Computed values

CuIn3Te5 (No. 9) by r2SCAN+rVV10 → net moment 0.00 μB per atom
CuV12O30 (No. 12) by r2SCAN → shear modulus 29 GPa, Young's modulus 77 GPa
CsFe12Si16O48 (No. 3) by r2SCAN+U+rVV10 → bulk modulus 57 GPa
Os2SnB (Pmmn) by r2SCAN → volume 14.3 Å³ per atom
MnAl3Ge (No. 25) by r2SCAN → volume 16.3 Å³ per atom
AuSnTe3 (R3m) by r2SCAN+rVV10 → net moment 0.00 μB per atom
SnOF2 (Immm) by HSE06 → calculated band gap 4.31 eV
InZrN (No. 156) by r2SCAN → density 7.29 g/cm³, cohesive energy 5.57 eV/atom, states at Fermi level 0.23 per eV per atom
Cu3MoO3 (No. 11) by r2SCAN → calculated band gap 0.00 eV
NiTa2N4 (No. 13), spin-unpolarized by r2SCAN → energy of formation -0.88 eV per atom
KBaAlO3 (No. 9) by r2SCAN → density 4.48 g/cm³, cohesive energy 5.16 eV/atom
FeCoPt2 (No. 139) by r2SCAN → energy of formation -0.29 eV per atom
Zn2GaO3(NO3) (No. 14) by r2SCAN+rVV10 → energy of formation -1.29 eV per atom
BiCuSe2 (Pnma) by r2SCAN+rVV10 → net moment 0.00 μB per atom
Cu5Se3 (No. 139) by r2SCAN+rVV10 → density 6.82 g/cm³, energy above competing phases 140 meV/atom, cohesive energy 3.63 eV/atom, states at Fermi level 0.81 per eV per atom
GGG (Gd3Ga5O12) by r2SCAN → volume 11.8 Å³ per atom [measured: volume 11.87 Å³/atom (diffraction)]